Calculations on ruthenium tetraoxide (RuO$_4$) (P$\bar{4}$3n) (at p = 2 GPa) with rev-vdW-DF2 yield an effective mass of electrons of 2.06 m₀. Calculations on Cd$_7$S$_5$Se$_2$ (I$\bar{4}$m2) with Stillinger-Weber (force field) yield a shear modulus (VRH average) of 38.22 GPa, an E$_{VRH}$ of 94.23 GPa, an elastic stiffness c11 of 112.3 GPa, an elastic stiffness c12 of 26.44 GPa, an elastic stiffness c13 of 37.54 GPa and an elastic stiffness c33 of 101.5 GPa. With DFT (PBEsol), we obtain for CoPdGe (P4/nmm) an electronic density of states near the Fermi level (within about 0.2 eV) of 0.980 states/eV per atom, a spin polarisation of the electronic states near the Fermi level of -51.77 % and a highest spin moment of any atom of 0.440 μB. With r2SCAN+rVV10, we obtain for Sr2ZrHfO6 (P4mm) an effective mass of electrons of 0.58 m₀. Calculations on Sb4As3I3 (C2/m) (+1% biaxial strain in the (001) plane) with PBE+D3(BJ) yield an a of 21.48 Å, a cell parameter along the b axis of 4.063 Å, a unit-cell edge length c of 6.850 Å, a mass density of 6.076 g/cm³, a mean distance to the closest neighbouring atom of 2.809 Å and a shortest Sb–neighbor distance in the first coordination shell of 2.809 Å. Calculations on CuInCr4S8 (F-43m) with DFT (PBEsol) yield a highest spin moment of any atom of 2.951 μB. As measured, it has an ordered moment of 2.54 μB (A-site ordered spinel (breathing pyrochlore), for Cr, 2 K, powder neutron diffraction). With r2SCAN meta-GGA, we obtain for Sb (P4/mmm) an electronic density of states near the Fermi level (within about 0.4 eV) of 0.488 states/eV per atom and a highest zone-center phonon frequency of the computed cell of 75.82 1/cm. Calculations on tantalum(IV) selenide (TaSe$_2$) (Pa$\bar{3}$) with PET-MAD-S 1.6 (machine-learned potential) (remark: doubtful: it includes the strain energy of another functional's geometry) yield an energy difference ΔE with respect to the trigonal prismatic 2H phase of 421.6 meV/atom. Calculations on calcium titanium trioxide (CaTiO$_3$) (Pm$\bar{3}$m) (with the lattice vectors of CaZrO$_3$) with DFT (PBE) yield a calculated minimum direct energy gap of 2.053 eV. Experimentally, unstrained CaTiO3 (orthorhombic perovskite, Pnma) has a smallest direct gap of 3.5 eV (Gamma-Gamma, approximate). With MACE-MPA-0 (machine-learned potential), we obtain for ScBi2InO6 (R-3) a softest optical mode frequency at q = 0 (negative if unstable) of 82.77 1/cm. Calculations on zinc-blende aluminum monophosphide (F$\bar{4}$3m) with HSE06 hybrid DFT yield a calculated band gap of 2.40 eV. Experiment gives it a band gap of 2.5 eV (300 K). Calculations on ordered Ta$_{0.5}$Nb$_{0.5}$VO$_5$ (Pm) with WC yield a harmonic mean of the directional hole effective masses of 3.958 m₀. Calculations on cubic rubidium hexabromostannate(IV) ((110)-plane biaxial strain: +3%) with DFT (PBEsol) (remark: doubtful) yield an ε$_∞$ (isotropic average) of 3.471 and an orientationally averaged refractive index in the long-wavelength limit of 1.863. Calculations on CsCl-type SiRu (Pm$\bar{3}$m) with PET-MAD-S 1.6 (machine-learned potential) yield a bulk elastic modulus of 228 GPa. With DFT (PBE), we obtain for wurtzite aluminium arsenide an elastic stiffness c33 of 141.3 GPa and an elastic stiffness c44 of 31.70 GPa. With PBE0@PBE, we obtain for GaAl2Sb3 (Imm2) a calculated minimum direct energy gap of 2.179 eV. With DFT (PBE), we obtain for Co$_3$PtSi$_4$ (R3) a V/N of 11.9 Å³/atom. With DFT (PBE), we obtain for Sr$_2$Zr$_2$OSe$_5$ (Amm2) (at p = 3 GPa) a longest Sr bond length in the first coordination shell of 3.547 Å and a (V − V$_0$)/V$_0$ of -8.455 %. With DFT (PBEsol), we obtain for body-centered cubic titanium a mass density of 4.830 g/cm³, a mean distance to the closest neighbouring atom of 2.775 Å, an a of 3.205 Å and an average Ti-site bond length (8 nearest neighbors) of 2.775 Å. Experiment gives Ti (Im-3m) a density of 4.35 g/cm³ (β (bcc)) and a = 3.313 Å (β, bcc). With DFT (PBE), we obtain for Co$_3$NiSi$_8$ (Cmmm) (biaxially strained by -4.5% in the (001) plane, cell otherwise fixed) an electronic density of states near the Fermi level (within about 0.4 eV) of 0.245 states/eV per atom. With r2SCAN meta-GGA, we obtain for MgYGaSnN$_4$ (Pm) a bulk elastic modulus of 133 GPa. With PBE+D3, we obtain for perovskite KZnF3 (Pm-3m) (+2% uniaxial strain along [001], other dimensions held) (remark: doubtful) a harmonic mean of the directional hole effective masses of 1.125 m₀. Calculations on Cs$_2$PbF$_6$ (Fm$\bar{3}$m) with DFT (PBE) (remark: without LO-TO splitting) yield a top zone-centre optical mode of 466 1/cm. Calculations on HfTaFe$_4$ (P6$_3$mc) ((0001)-plane biaxial strain: -0.75%) with DFT (PBE) yield a calculated band gap of 0.00 eV. Calculations on Pt8GeSi3 (P2/m) with PET-OMAD-S (machine-learned potential) yield a softest optical mode frequency at q = 0 (negative if unstable) of 47.70 1/cm. Calculations on ordered Sn$_{0.25}$Si$_{0.75}$C (Amm2) (uniaxial strain ε = +0.8% along [100]) with GFN1-xTB (tight binding) (remark: without LO-TO splitting) yield a top zone-centre optical mode of 811 1/cm. With DFT (PBEsol), we obtain for In$_2$Ga$_4$P$_5$As (Cm) (uniaxial strain ε = -3.6% along [100]) a harmonic mean of the directional hole effective masses of 0.218 m₀, an E(ε) − E(0) of 10.54 meV/atom and a uniaxial stress (tension positive) of -4.082 GPa. With DFT (PBEsol), we obtain for Co$_8$SiN (P$\bar{4}$2m) (remark: doubtful) a net magnetic moment μ of 0.76 μ_B/atom. With DFT-LDA, we obtain for Pd3AlPb2Br2 (Imm2) (at 3 GPa) a V/N of 21.0 Å³/atom. Calculations on KVH$_3$ (Pm$\bar{3}$m) with DFT (PBE) yield an a of 3.887 Å, a mass density of 2.631 g/cm³ and a mean distance to the closest neighbouring atom of 2.104 Å. Calculations on ordered In$_{1.5}$Al$_{0.5}$O$_3$ (Cm) with DFT (PBEsol) yield an effective mass of electrons of 0.21 m₀. With DFT (PBE), we obtain for TaNbCN (P3m1) ((0001)-plane biaxial strain: +0.5%) an electronic density of states near the Fermi level (within about 0.2 eV) of 0.420 states/eV per atom, an average Fermi velocity of 4.512 10⁵ m/s, an E(ε) − E(0) of 1.059 meV/atom and a mean biaxial stress (tension positive) of 3.275 GPa.